First-principles data

CaYAsS in P4/mmm, tetragonal by DFT-LDA => density of states within about 0.2 eV of the Fermi level 0.042 states/eV per atom
fcc silver by r2SCAN meta-GGA => density of states within about 0.2 eV of the Fermi level 0.258 states/eV per atom, mean Fermi velocity 14.71 10⁵ m/s, shear modulus (Hill average) 29.94 GPa, Young's modulus (Hill average) 81.97 GPa, elastic constant C11 125.5 GPa, elastic constant C12 93.71 GPa [experiment: shear modulus 30 GPa (polycrystal, annealed, commercial purity), Young's modulus 75.8 GPa (fcc, average), C11 124 GPa (single crystal, 300 K), C12 93.67 GPa (300 K, adiabatic)]